Simulation summary

rev-vdW-DF2 predicts that NbMo2ReS8 in Pmm2 has a density of states N(E) averaged over approximately E<sub>F</sub> ± 0.4 eV of 0.408 states/eV per atom.
GGA-PBEsol gives the (110) surface of AuCoFe<sub>2</sub> in Pmmm (6.4 Å slab) a mean nearest-neighbour distance of 2.430 Å, a height difference between the highest and lowest nuclei in the film of 4.432 Å and a shortest interatomic distance d<sub>min</sub> of 2.323 Å.
GGA-PBEsol gives GdKO<sub>2</sub> in R-3m a lattice parameter a of 3.497 Å, a cell parameter along the c axis of 18.50 Å, a crystallographic density D<sub>x</sub> of 5.807 g cm⁻³, a mean nearest-neighbour distance of 2.444 Å and a shortest interatomic distance d<sub>min</sub> of 2.330 Å. Experiment gives it a = 3.51, c = 18.62 Å (α-NaFeO2 type, X-ray powder diffraction) and a density of 5.73 g/cm³ (α-NaFeO2 type, X-ray density).
GGA-PBEsol predicts that the (100) surface of FeB-type HfSi in Pnma (10.2 Å film) has a density of states N(E) averaged over approximately E<sub>F</sub> ± 0.2 eV of 0.541 states/eV per atom.
GGA-PBE predicts that substitutional Pd on the Co site (PdCo) in Co<sub>2</sub>Cu<sub>3</sub>Ni in P-3m1 (12.5% Pd substitution) has a density of states N(E) averaged over approximately E<sub>F</sub> ± 0.4 eV of 0.882 states/eV per atom, a DOS spin polarization near E<sub>F</sub> of -59.07 %, a net spin magnetic moment per cell of 14.38 μB and a maximum local spin moment of 1.701 μB.
GGA-PBE gives H<sub>6</sub>OsSr<sub>2</sub> in Fm-3m a calculated band gap of 2.41 eV.
GGA-PBEsol predicts that a neutral vacancy on the Mg sublattice (VMg) in β-magnesium pyrophosphate (33-atom supercell, referenced to the pure elements) has a defect formation enthalpy ΔH<sub>f</sub> of 9.36 eV.
HSEsol predicts that the (001) surface of low cristobalite (silica) (10.7 Å slab) has an electron affinity (EA) of 4.04 eV. As measured, SiO2 (phase not stated) has an electron affinity of 0.9 eV.
GGA-PBEsol gives a neutral Si-on-Zr antisite (8-fold site) in HfZr2SiO8 in I-4 (24-atom cell) a mean radial displacement of the defect's first coordination shell (positive outward) of -0.070 Å and a largest displacement magnitude among host-lattice atoms of 0.872 Å.
r2SCAN0 predicts that the (100) surface of trirutile Bi<sub>2</sub>MgO<sub>6</sub> (4.9 Å slab) has a calculated E<sub>g</sub> (direct) of 3.151 eV. Experimentally, Bi2MgO6 (P42/mnm) has a band gap of 1.8 eV (approximate, n-type conducting).
GGA-PBE predicts that β-TaNO in P21/c (remark: doubtful: it includes the strain energy of another functional's geometry) has a heat of formation of -1.92 eV per atom.
PET-MAD-S 1.6 (machine-learned potential) predicts that In<sub>4</sub>SSe<sub>3</sub> in P2<sub>1</sub> (remark: doubtful: it relaxed to a cell whose proportions differ from the given one's by over 8%) has a bulk modulus K of 30 GPa.
GGA-PBEsol predicts that the (001) surface of Cr<sub>2</sub>O<sub>6</sub>V in P4<sub>2</sub>/mnm (4.3 Å slab) has a total magnetic moment per atom of 0.56 μB per atom.
LAK gives a neutral vacancy on the N sublattice (VN) (next to 3 Ga and 1 Sc) in Al<sub>2</sub>GaN<sub>4</sub>Sc in P3m1 (32-atom supercell, referenced to the pure elements) (remark: doubtful: it includes the strain energy of another functional's geometry) a defect formation enthalpy ΔH<sub>f</sub> of 3.47 eV.
MACE-MPA-0 (machine-learned potential) gives GeSi<sub>3</sub>Sn<sub>2</sub> in P3m1 a lowest zone-center optical phonon frequency (negative if imaginary) of 53.45 cm⁻¹.
GGA-PBE gives substitutional O on the N site (ON) (site 1 of 4) in InN<sub>6</sub>Sc<sub>5</sub> in P2/m (1 out of 12) a lattice parameter a of 5.550 Å, a b lattice parameter of 3.218 Å, a cell parameter along the c axis of 7.871 Å, an average distance from the dopant site to its 6 nearest neighbors of 2.324 Å and a relative change in mean atomic volume of -0.241 %.
GGA-PBEsol gives the (001) surface of γ-stannous fluoride in P4<sub>1</sub>2<sub>1</sub>2 (6.1 Å slab) a mean nearest-neighbour distance of 2.172 Å, a height difference between the highest and lowest nuclei in the film of 4.086 Å and a shortest interatomic distance d<sub>min</sub> of 2.116 Å.
r²SCAN gives CuAgTi3TeP6O24 in R3 a heat of formation of -2.33 eV per atom.
GGA-PBEsol gives the (11-20) surface of MgSe<sub>2</sub>Zn in R3m (10.2 Å slab) a calculated E<sub>g</sub> (direct) of 2.133 eV.
GGA-PBE predicts that a neutral vacancy on the W sublattice (VW) in HfN<sub>2</sub>W in P-6m2 (supercell of 36 atoms) has a mean radial displacement of the defect's first coordination shell (positive outward) of 0.136 Å and a largest displacement magnitude among host-lattice atoms of 0.152 Å.
GGA-PBEsol gives a neutral Al-on-In antisite in InAlN2 in P3m1 (36-atom cell, from the pure elements) a defect formation enthalpy ΔH<sub>f</sub> of -3.24 eV.
LDA gives substitutional Ge on the Si site (GeSi) in MoSiTi in Ima2 (1 out of 8) (remark: doubtful: it includes the strain energy of another functional's geometry) a substitutional energy of 0.70 eV.
GGA-PBE gives a sheet of 2H-tantalum disulfide (thickness of 5 layers) an E<sub>vac</sub> − E<sub>F</sub> of 6.01 eV. As measured, TaS2 (P63/mmc) has a work function of 5.6 eV.
r²SCAN predicts that the (110) surface of Heusler Co<sub>2</sub>SnV (4.2 Å slab) (remark: doubtful) has an E<sub>vac</sub> − E<sub>F</sub> of 4.50 eV.
GGA-PBE gives a (110) film of InAs (about 9 Å thick, with N for the outermost As) an electron affinity (EA) of 4.65 eV.
r2SCAN0 predicts that CdHg<sub>3</sub>S<sub>2</sub>Te<sub>2</sub> in Cmm2 has a calculated band gap of 0.47 eV.
GGA-PBEsol predicts that Cd<sub>2</sub>IP in R3m has a bulk modulus K of 28 GPa.
WC gives F substituting for O in a sheet of SnO (25% F) a density of states N(E) averaged over approximately E<sub>F</sub> ± 0.4 eV of 0.403 states/eV per atom.
r²SCAN gives the (110) surface of magnesium oxide in Fm-3m (8.9 Å slab) (remark: doubtful: it includes the strain energy of another functional's geometry) a γ<sub>surf</sub> of 2.50 J m⁻². When MgO (Fm-3m) is measured, the surface energy is 1.2 J/m² (298 K).
GGA-PBEsol predicts that a (001) film of lithium bromide (about 14 Å thick, with copper in place of the outermost lithium) has an ionization energy of 4.86 eV.
r2SCAN+D3(BJ) gives GeS<sub>6</sub>Se<sub>2</sub>Sn<sub>3</sub> in P1 a mixing energy relative to Sn<sub>2</sub>S<sub>3</sub>Se and Ge<sub>2</sub>S<sub>3</sub>Se in the C2 structure of 0.444 meV per atom.
mBJ predicts that Cl<sub>4</sub>Li<sub>10</sub>NP in Pm has a calculated band gap of 2.71 eV.